DFT results

Cs2NdTbTe4 [Pmma] by HSE06 (remark: 4f levels left out) -> theoretical direct band gap 1.97 eV, theoretical E_g^SOC 1.68 eV
Ti-Ni-Cd compound Ti5NiCd2 [P4mm] by r2SCAN -> largest atomic magnetic moment 0.33 Bohr magnetons, μ_0M_s 0.00 T, absolute DOS spin polarization at E_F 0.00 %, E(lowest non-FM order) − E(FM) -5 meV per magnetic atom
potassium molybdenum oxide KMoO3 [Cmmm], (201) face by r2SCAN (remark: perhaps lowered by a distortion) -> γ_surf 0.40 J m⁻²
β-MoSi2 [P6222] by r2SCAN+rVV10 -> formation energy from the elements -0.47 eV atom⁻¹; vs expt.: MoSi2 (I4/mmm): formation enthalpy = -131 kJ/mol, or -0.454 eV/atom (298 K, thermochemical tables)
monoclinic Li2MnO3 by r2SCAN+U -> density 3.93 g/cm3, E_compound − E_competing phases -82 meV atom⁻¹; vs expt.: density = 3.9 g/cm³ (monoclinic)
Co5Pt4 [Cmcm], (010) surface, slab: large by r2SCAN -> ΔE_O* (r2SCAN) -0.29 eV
nickel iridium boride Ni15Ir8B6 [Fm-3m] by r2SCAN -> mean atomic volume 10.9 Å³/atom
LiTlMg2Zn4S8 [P-42m] by r2SCAN+rVV10 -> mean atomic volume 21.0 Å³/atom
Li14Zn12N13 [P1] by r2SCAN -> formation energy from the elements -0.39 eV atom⁻¹
GaAl3Sb2As2 [P-4m2] by r2SCAN+rVV10 -> mean atomic volume 25.6 Å³/atom
Ga4Ir5SiO20 [Cmmm] by r2SCAN -> density 8.61 g/cm3, E_compound − E_competing phases 65 meV atom⁻¹, cohesive energy 5.03 eV atom⁻¹, total DOS at the Fermi energy 0.08 per eV per atom
NaLaSe2 [R-3m] by r2SCAN+rVV10 -> density 4.74 g/cm3, E_compound − E_competing phases -44 meV atom⁻¹, cohesive energy 4.70 eV atom⁻¹